Simulation summary

Calculations on Mg2Cd2HgTe5 (space group Imm2) (+0.8% biaxial strain in the (100) plane) with r²SCAN+SOC yield a theoretical minimum vertical band gap of 1.163 eV.
With DFT-r2SCAN, we obtain for Al2Sc3N5 (space group R-3m) a theoretical minimum vertical band gap of 1.950 eV.
With GW (G₀W₀@HSE06), we obtain for CuHg2AlS4 (space group I-4) a theoretical minimum vertical band gap of 1.157 eV.
With DFT-HSE06, we obtain for Cu2Cd2Ca3As4 (space group P-3m1) a theoretical minimum vertical band gap of 0.913 eV and a mh* (harmonic average over directions) of 0.135 m0.
Calculations on BaSr2CaO4 (space group Cmmm) with DFT-HSE06 yield a theoretical minimum vertical band gap of 4.297 eV.
With DFT-HSE06, we obtain for CdZnAt4 (space group P222_1) (+5.4% shear strain between [010] and [001]) a theoretical minimum vertical band gap of 2.599 eV, an E_strain of 2.798 meV atom⁻¹ and a shearing stress of 0.365 GPa.
With DFT-HSE06, we obtain for Zn3CaBa2O3S3 (space group R3) a theoretical minimum vertical band gap of 3.648 eV.
With DFT-HSE06, we obtain for ZnRuK2C6N6 (space group Fm-3m) a theoretical minimum vertical band gap of 5.328 eV.
In experiments on unstrained ZnSe (zincblende, F-43m), the band gap is 2.71 eV (300 K). Calculations on zinc-blende ZnSe (+3.38% shear strain between [110] and [001]) with DFT-HSE06 yield a theoretical minimum vertical band gap of 2.322 eV.
Calculations on TiBaF6 (space group R-3m) (+1.2% uniaxial strain along [11-20]) with evGW@r²SCAN yield a theoretical minimum vertical band gap of 10.97 eV.
Calculations on ZrPb2S3Se3 (space group P3m1) with HSE06+D3(BJ) yield a theoretical minimum vertical band gap of 0.670 eV.
With DFT-HSE06, we obtain for WAg2S4 (space group I-42m) a theoretical minimum vertical band gap of 2.458 eV.
Calculations on HgBeGe2P4 (space group I-4) with DFT-r2SCAN yield a theoretical minimum vertical band gap of 1.384 eV.
Calculations on Hf3S3SeTe2 (space group P31m) (+1.12% shear strain between [11-20] and [0001]) with rVV10 yield a theoretical minimum vertical band gap of 0.944 eV.
Calculations on ZrSrO2S (space group P4mm) with TASK yield a theoretical minimum vertical band gap of 4.536 eV.
Calculations on HfCaN2 (space group I-42d) with DFT-HSE06 yield a theoretical minimum vertical band gap of 3.759 eV.
With r²SCAN0, we obtain for Na4AuHCl2 (space group P2/m) a theoretical minimum vertical band gap of 3.670 eV.
With B3PW91, we obtain for KNa2As (space group Fm-3m) a theoretical minimum vertical band gap of 1.820 eV.
With sX-LDA, we obtain for Al2GaSb3 (space group I-4m2) (at 1.5 GPa) a theoretical minimum vertical band gap of 1.232 eV.
Calculations on GeSi3 (space group P-3m1) with DFT-HSE06 yield a theoretical minimum vertical band gap of 1.391 eV.
Calculations on InBiO4 (space group P2/c) with DFT-HSE06 yield a theoretical minimum vertical band gap of 1.129 eV.
As measured, SnS2 (P-3m1) has a smallest direct gap of 2.88 eV (optical measurement). With HSEsol, we obtain for 4H-SnS2 (space group P6_3mc) a theoretical minimum vertical band gap of 2.297 eV.
In the lab, unstrained TiMgO3 (R-3) shows a band gap of 3.7 eV (298 K). With GLLB-SC, we obtain for geikielite (TiMgO3) (-1.5% uniaxial strain along [0001]) a theoretical minimum vertical band gap of 5.984 eV.
As measured, MgSiO3 (enstatite, Pbca) has a band gap of 8.8 eV (300 K, normal-incidence specular reflectance). Calculations on MgSiO3 post-perovskite (space group Cmcm) with RS-DDH yield a theoretical minimum vertical band gap of 8.306 eV.